First-principles data

α-Li2IrO3 (C2/m) | r²SCAN+D3 (remark: without LO-TO splitting) | maximum zone-center phonon frequency (no LO-TO splitting) 635 1/cm; vs observed: highest zone-centre phonon 640 cm⁻¹ (powder, micro-Raman)
2H-tungsten diselenide | r²SCAN+D4 (remark: without LO-TO splitting) | maximum zone-center phonon frequency (no LO-TO splitting) 310 1/cm; vs observed: highest zone-centre phonon 310 cm⁻¹ (resonant Raman scattering)
1T-platinum disulfide | BLYP (remark: it relaxed far from the starting structure; without LO-TO splitting) | maximum zone-center phonon frequency (no LO-TO splitting) 309 1/cm; vs observed: PtS2 (P-3m1): highest zone-centre phonon 343 cm⁻¹ (film, Raman)
antimonselite (antimony selenide) | AM05 (remark: without LO-TO splitting) | maximum zone-center phonon frequency (no LO-TO splitting) 222 1/cm; vs observed: highest zone-centre phonon 213.3 cm⁻¹ (orthorhombic Pbnm, single crystal, Raman spectroscopy)